## PbHfO2S (Pmm2), at 16 GPa
RPBE results
theoretical lowest direct bandgap: 1.332 eV

## NbW<sub>3</sub>S<sub>8</sub>, 2D sheet, uniaxial Δa/a<sub>0</sub> = -2.4%, with a the shortest lattice vector
DFT (PBEsol) results
D(E) averaged from about 0.2 eV below to about 0.2 eV above E<sub>F</sub>: 0.354 states/eV per atom
E<sub>strained</sub> − E<sub>unstrained</sub>: 8.124 meV/atom
uniaxial membrane stress (negative in compression): -3.477 N/m

## rutile SnO<sub>2</sub>, +2% strain along the [001] axis, no transverse cell relaxation
rigid-ion Morse (force field) results
E<sub>strained</sub> − E<sub>unstrained</sub>: 6.069 meV/atom
applied uniaxial stress (σ > 0 for tension): 7.967 GPa

## ε-CoSi
DFT (LDA) results
volume per atom: 10.4 Å3/atom

## ZrCo<sub>6</sub>Ge<sub>6</sub> (P6/mmm, no. 191)
DFT (PBE) results
D(E) averaged from about 0.4 eV below to about 0.4 eV above E<sub>F</sub>: 0.767 states/eV per atom

## perovskite KTaO<sub>3</sub>
DFT (r2SCAN) results
theoretical band-gap energy: 2.62 eV
expt.: band gap 3.5 eV (perovskite, approximate)

## CaAu<sub>2</sub>In (Fm-3m, no. 225)
PW91 results
D(E) averaged from about 0.2 eV below to about 0.2 eV above E<sub>F</sub>: 0.381 states/eV per atom
avg. Fermi velocity v<sub>F</sub>: 9.356 10⁵ m/s

## Ga5InAs6 (P3m1)
DFT (r2SCAN) results
bulk modulus K: 69 GPa

## ZrSe<sub>2</sub>, 2D sheet, uniaxially strained in-plane by +1.5%, normal to a shortest lattice vector
PET-MAD-S 1.6+D3(BJ) (machine-learned potential) results
frequency of the lowest Γ-point optical mode (negative values denote imaginary frequencies): 113.0 cm⁻¹

## WNb (Imma, no. 74)
PET-OMat-S (machine-learned potential) results
volume per atom: 17.1 Å3/atom

## CuSbTe2 (R3m)
DFT (PBE) results
ΔE<sub>f</sub>: 0.08 eV atom⁻¹

## Ru (Im-3m)
EAM (force field) results
E − E<sub>hcp</sub>: 216.3 meV/atom

## cuprite (Cu<sub>2</sub>O), +1.5% isotropic strain within the (001) plane
HSE06+D3(BJ) results
theoretical band-gap energy: 1.97 eV
expt.: unstrained Cu2O (Pn-3m): band gap 2.1 eV (298 K)

## rock-salt PbSe
PW91 results
remark: without LO-TO splitting
top zone-centre optical mode: 31 cm⁻¹
expt.: zone-centre TO phonon 44 cm⁻¹ (300 K)

## Ba2Ca3As2O2 (I4/mmm)
DFT (PBEsol) results
ΔE<sub>f</sub>: -1.83 eV atom⁻¹

## Cd<sub>3</sub>HgZn<sub>2</sub>S<sub>6</sub> (Cm, no. 8), -1.2% strain applied along the [100] axis
DFT (PBE) results
orientationally averaged effective hole mass (harmonic average): 0.317 m₀
E<sub>strained</sub> − E<sub>unstrained</sub>: 0.702 meV/atom
applied uniaxial stress (σ > 0 for tension): -0.701 GPa

## CsLaSn<sub>2</sub>O<sub>6</sub> (I-42m, no. 121)
HSE06@PBE results
theoretical lowest direct bandgap: 2.512 eV

## FeTa2O6 (P42/mnm)
DFT (PBE) results
volume per atom: 11.9 Å3/atom
expt.: volume 11.58 Å³/atom (diffraction)

## PtPdSi (Amm2)
PET-MAD-S 1.6 (machine-learned potential) results
volume per atom: 14.4 Å3/atom

## AlGa<sub>2</sub>PAs<sub>2</sub> (Imm2, no. 44)
DFT (PBEsol) results
theoretical lowest direct bandgap: 1.277 eV

## MoS<sub>2</sub>, 2D sheet
hybrid DFT (HSE06) results
conduction band minimum below the vacuum level: 4.00 eV

## CdPSe<sub>3</sub> (R-3, no. 148)
PET-OMAD-S+D3(BJ) (machine-learned potential) results
volume per atom: 22.5 Å3/atom

## In<sub>2</sub>SSe<sub>2</sub> (P-6m2, no. 187)
DFT (PBE) results
ΔE<sub>f</sub>: -0.31 eV atom⁻¹

## YGa<sub>3</sub>N<sub>4</sub> (Cmmm, no. 65)
MACE-MPA-0 (machine-learned potential) results
ΔE<sub>f</sub>: -0.40 eV atom⁻¹